With SevenNet-0 (machine-learned potential), we obtain for CdInGaO₄ in Imma, orthorhombic an average volume per atom of 13.2 Å³/atom.
Calculations on Ga₂AlSb₃ in I4̄m2, tetragonal with PET-MAD-S 1.6 (machine-learned potential) yield an elastic stiffness coefficient c44 of 35.96 GPa, a Poisson's ratio (Hill) of 0.266, an empirically estimated Vickers hardness of 4.149 GPa, a polycrystalline longitudinal sound velocity of 4.130 km/s, an isotropic aggregate V_S of 2.332 km/s and a Debye temperature derived from elastic moduli of 251.0 K.
With RPBE, we obtain for Ta₂O₅ in Cmmm, orthorhombic (uniaxially strained by +3% along [100]) a wavenumber of the lowest-lying optical phonon at the Brillouin zone centre (negative if imaginary) of -74.41 1/cm.
Calculations on ordered Cd₀.₅Mg₀.₃₇₅Zn₀.₁₂₅Te in I4̄m2, tetragonal (pressurized to 1.5 GPa) with PBE yield a hole effective mass m_h* harmonically averaged over directions of 0.255 m₀.
With PBE+U, we obtain for Tl2MnC2O6 in R-3 an enthalpy of formation of -1.74 eV per atom.
Calculations on InPO₄ in P3₁21, trigonal (sheared by +4.5% between the [11̄00] and [112̄0] axes) with PBEsol yield a m_e* of 0.48 m₀.
With PET-OMAD-S (machine-learned potential), we obtain for ZrSiC2 in P3m1 (P3m1 order with 38% unlike pairs) a bulk elastic modulus of 161 GPa.
With MACE-MPA-0 (machine-learned potential), we obtain for CuS in P4₂/mmc, tetragonal an elastic stiffness coefficient c44 of 1.08 GPa.
Calculations on MnPt5Ni6 in P4/mmm (-1% biaxial strain in the (001) plane) with r2SCAN yield an average volume per atom of 12.9 Å³/atom.
Calculations on ordered Sn₀.₃₇₅Ge₀.₆₂₅Se₀.₈₇₅Te₀.₁₂₅ in Pm, monoclinic with LDA yield a hole effective mass m_h* harmonically averaged over directions of 0.275 m₀.
Calculations on Mn6Pt5Cu in Pmmm (-2.4% biaxial strain in the (010) plane, other dimensions held) with PBE yield a density of electronic states g(E) within roughly 0.4 eV on either side of the Fermi level of 0.653 states/eV per atom, a spin polarization near E_F of -16.30 %, a max. atomic spin moment m_s of 3.709 μB and a strain energy of 20.27 meV atom⁻¹.
With revPBE, we obtain for Rh₂AgCu₃ in Pm, monoclinic a density of electronic states g(E) within roughly 0.2 eV on either side of the Fermi level of 0.828 states/eV per atom.
With MACE-MPA-0 (machine-learned potential), we obtain for LiSbTe2 in P-3m1 (-2% uniaxial strain along [0001]) (remark: without LO-TO splitting) a highest Γ-point phonon frequency of 216 1/cm.
Calculations on MnO in R3̄m, rhombohedral with WC yield a magnetic moment per atom of 0.00 Bohr magnetons per atom.
With revTPSS, we obtain for WSe3 in Pm-3m (remark: doubtful: it includes the strain energy of another functional's geometry) a ΔE (vs. P4/ncc phase) of 317.2 meV atom⁻¹.
With PBEsol, we obtain for YSc₂InN₄ in P4mm, tetragonal (biaxially strained by -2.25% in the (001) plane, cell otherwise fixed) (remark: without LO-TO splitting) a highest Γ-point phonon frequency of 615 1/cm.
Calculations on Sr3CrN3 in P63/m (at 10 GPa) with PBE yield a ΔV/V_0 of -12.56 %.
Calculations on Hf₂TiCN₂ in Imm2, orthorhombic (at the lattice parameters of Hf₂ZrCN₂) with PW91 yield a density of electronic states g(E) within roughly 0.2 eV on either side of the Fermi level of 0.351 states/eV per atom.
With PBEsol, we obtain for an isolated sheet of TiSnSSe₃ a density of electronic states g(E) within roughly 0.2 eV on either side of the Fermi level of 0.193 states/eV per atom.
Calculations on B2 FeCo in Pm-3m with PW91 yield a density of electronic states g(E) within roughly 0.2 eV on either side of the Fermi level of 0.744 states/eV per atom, a Fermi-surface average of v_F of 3.811 10⁵ m/s, a spin polarization near E_F of -58.63 % and a max. atomic spin moment m_s of 2.759 μB. When it is measured, the ordered moment is 2.8 μB (for Fe, ordered alloy, approximate, neutron diffraction and magnetization).
Calculations on ZrSnS₄ in I4̄, tetragonal with PBEsol yield a m_e* of 0.67 m₀.
With r2SCAN, we obtain for bcc Fe in Im-3m a density of electronic states g(E) within roughly 0.2 eV on either side of the Fermi level of 0.750 states/eV per atom, a Fermi-surface average of v_F of 4.435 10⁵ m/s, a spin polarization near E_F of -67.44 %, a max. atomic spin moment m_s of 2.711 μB, a directionally averaged bare plasma frequency of 6.953 eV and an orientation-averaged ρλ product of 6.592 10⁻¹⁶ Ω m². When it is measured, the ordered moment is 2.22 μB (bcc, for Fe, polarised neutron diffraction) and the plasma energy is 4.09 eV (by Drude fit to optical constants).
Calculations on Pt in Fm3̄m, cubic with r2SCAN yield a density of electronic states g(E) within roughly 0.2 eV on either side of the Fermi level of 1.747 states/eV per atom and a Fermi-surface average of v_F of 4.293 10⁵ m/s.
Calculations on KMgSb in P4/nmm, tetragonal (-4.5% equibiaxial strain in (110)) with PBE yield a computed minimum direct energy gap of 1.254 eV.